Simulation summary

With DFT-PBEsol, we obtain for indium at the aluminum position (site 2 of 2) in Al₃Fe₄V in P4/mmm (1/12 substitution) a density of states N(E) averaged over approximately EF ± 0.4 eV of 0.825 states/eV per atom and a maximum site-projected spin moment of 0.868 μ_B. Calculations on NbB2 in P63/mmc with hybrid DFT (HSE06) yield an atomic volume of 9.7 A^3/atom. With hybrid DFT (HSE06), we obtain for a neutral Hg vacancy in Sn2HgS3 in I4/mmm (30-atom cell) a density of states N(E) averaged over approximately EF ± 0.4 eV of 0.194 states/eV per atom. As measured, Cu2GeS3 (Cc) has a band gap of 1.65 eV (powder, 295 K, quantum-efficiency edge). Calculations on monoclinic Cu₂GeS₃ with mTASK yield a theoretical E_gap of 0.98 eV. Calculations on CrMoNb₆(100) in I4/mmm (9.0 Å slab) with hybrid DFT (HSE06) (remark: doubtful: it includes the strain energy of another functional's geometry) yield a surface energy of 2.45 J/m2. Calculations on Pt substituting for Ag (site 4 of 7) in Pd3Ag13 in Amm2 (1 in 26) with DFT (r2SCAN) yield a ΔE_sub of -0.06 eV. With HISS, we obtain for a (100) thin film of CoGaPtTi (thickness ≈ 10 Å, Al substituted for the outermost Ga) a WF of 4.37 eV. Calculations on Ba substituting for K (site 2 of 2) in K2InBiCl6 in R3 (1 in 8) with r2SCAN+D3(BJ) yield a ΔE_sub of -0.50 eV. With PET-MAD-S 1.6 (machine-learned potential), we obtain for AlGeSc(100) in P4/nmm (7.7 Å slab) a surface energy of 1.25 J/m2. With MS-PBEl, we obtain for a sheet of In3Ga3S2Te4 in Cm (1 layer) an electron affinity χ of 3.84 eV. Measurements on undoped MgO (magnesia, Fm-3m) find a band gap of 7.8 eV. With DD-RSH-CAM, we obtain for sulfur at the oxygen position (site 1 of 3) in MgO in Ibam (1/24 substitution) a theoretical max. energy gap near EF of 6.341 eV and a theoretical energy gap between occupied and unoccupied states of 6.341 eV. Calculations on a neutral chlorine monovacancy in ClHOTh in R3̄m (32-atom simulation cell) with optPBE-vdW yield a theoretical max. energy gap near EF of 3.182 eV and a theoretical energy gap between occupied and unoccupied states of 0.316 eV. Calculations on a neutral nitrogen monovacancy (site 4 of 4) in Al₂InN₃ in R3 (supercell size: 24 atoms, reference: pure elements) with hybrid DFT (HSE06) (remark: doubtful: it includes the strain energy of another functional's geometry) yield a formation energy E_f of 5.98 eV. Calculations on Sb substituting for Si in EuPt2Si2 in C2/m (1 in 12) with hybrid DFT (HSE06) yield a ΔE_sub of 0.35 eV. Calculations on neutral antisite palladium on the aluminum sublattice in ordered PdIn₀.₇₅Al₀.₂₅ in R3 (32-atom simulation cell) with HISS yield a density of states N(E) averaged over approximately EF ± 0.4 eV of 0.308 states/eV per atom. With OFR2, we obtain for La substituting for Ba (6-fold site) in Ba4HfO6 in R-3c (1 in 16) (remark: doubtful: it includes the strain energy of another functional's geometry) a ΔE_sub of -0.45 eV.